mBEEF gives Ag$_{2}$Cu$_{3}$Pt$_{4}$ (No. 44) (on the lattice of Rh4Cu3Ag2) a density of states within about 0.2 eV of the Fermi energy of 0.660 states/eV per atom.
r²SCAN predicts that C$_{4}$HgN$_{4}$NiS$_{4}$ (No. 82) has a net magnetic moment μ of 0.14 μB per atom.
HSE predicts that AgCo$_{9}$Cu$_{2}$ (No. 2) (-1.5% biaxial strain in the (001) plane) has a net magnetic moment μ of 1.49 μB per atom.
PET-OMAD-S (machine-learned potential) predicts that Y₄SiPTe₂ (#74) has a mean atomic volume of 25.6 A^3/atom.
evGW0@r2SCAN gives matlockite-type bismuthyl bromide a computed direct band gap of 4.133 eV and a median energy of optical transitions of 7.387 eV. Measurements on BiOBr (P4/nmm) find a smallest direct gap of 3.0 eV (293 K, optical absorption).
PET-OMat-S (machine-learned potential) predicts that Fe$_{2}$In$_{3}$Mn (No. 65) has a bulk modulus of 74 GPa.
SCAN+rVV10 predicts that ZrS3 (P21/m) (-1.5% uniaxial strain along [001]) (remark: doubtful) has a hole effective mass m$_{h}$* harmonically averaged over directions of 0.946 m₀. As measured, unstrained ZrS3 (P21/m) has a hole mass of 0.87 m_e (along b, nano-ARPES).
GGA-PBEsol predicts that Ti3NbFe (C2/m) has a mean atomic volume of 15.0 A^3/atom.
GGA-PBEsol predicts that NbTi2O6 (P-31m) has a net magnetic moment μ of 0.04 μB per atom.
r2SCAN+D3(BJ) gives ordered MoS$_{0.5}$Se$_{1.5}$ (No. 156) (+3% biaxial strain in the (0001) plane) a lattice parameter a of 3.366 Å, a cell parameter along the c axis of 12.67 Å, a density of 6.156 g/cc, an average distance from each atom to its closest neighbor of 2.509 Å, a min. Mo–1NN distance of 2.443 Å and a first-shell Mo bond distance (max.) of 2.549 Å.
r²SCAN predicts that LaNa$_{3}$Se$_{3}$ (No. 148) (remark: doubtful) has a CBM effective mass of 0.41 m₀.
GGA-PBEsol gives HfCo2Al (P4/mmm) a mean atomic volume of 13.2 A^3/atom.
r²SCAN gives Ga$_{3}$SbSe$_{4}$Te$_{2}$ (No. 8) (+1.6% uniaxial strain along [100]) (remark: doubtful) a hole effective mass m$_{h}$* harmonically averaged over directions of 0.843 m₀.
r²SCAN predicts that NO$_{2}$Zr$_{6}$ (No. 162) (on the lattice of Zr6C2N) has a stiffness matrix element C33 of 257.9 GPa, a stiffness matrix element C44 of 81.34 GPa, a ν (Hill average) of 0.227, a polycrystalline longitudinal sound velocity of 6.332 km/s, a polycrystalline transverse sound velocity of 3.764 km/s and a θ$_{D}$^el of 482.1 K.
r²SCAN predicts that rutile ruthenium oxide (-1% biaxial strain in the (001) plane) has a lattice parameter a of 4.439 Å, a cell parameter along the c axis of 3.135 Å, a density of 7.155 g/cc, an average distance from each atom to its closest neighbor of 1.923 Å, a min. O–1NN distance of 1.923 Å and a first-shell O bond distance (max.) of 1.984 Å. Experimentally, unstrained RuO2 (P42/mnm) has a = 4.492, c = 3.107 Å (diffraction). Experimentally, unstrained RuO2 (rutile, P42/mnm) has a density of 6.97 g/cm³.
rev-vdW-DF2 gives BiGe$_{2}$ScTe$_{5}$ (No. 160) a density of states within about 0.2 eV of the Fermi energy of 0.141 states/eV per atom.
HSE gives CuRhSnTi (No. 216) an E$_{f}$ of -0.61 eV atom⁻¹.
HSE gives LaAuZn (Pnma) (on the lattice of CaAuZn) a density of states within about 0.4 eV of the Fermi energy of 0.513 states/eV per atom.
AM05 gives Ni5GaP (P4/mmm) an E$_{f}$ of -0.48 eV atom⁻¹.
evGW@r2SCAN predicts that BiNbO4 (P2/c) has a computed direct band gap of 3.611 eV. In experiments on BiNbO4 (P-1), the band gap is 3.36 eV (powder, diffuse reflectance).
WC gives CsTlRuF6 (F-43m) a net magnetic moment μ of 0.22 μB per atom.
r²SCAN predicts that Al$_{4}$Ni$_{2}$Pt (No. 166) has a density of states within about 0.2 eV of the Fermi energy of 0.389 states/eV per atom.
r²SCAN predicts that NaGaTe₂ (#66) has a mean atomic volume of 31.9 A^3/atom.
GGA-PBEsol predicts that monoclinic Ba₂HfBiO₆ (No. 14) (constrained to the Sr₂HfBiO₆ lattice) has a density of states within about 0.4 eV of the Fermi energy of 0.191 states/eV per atom.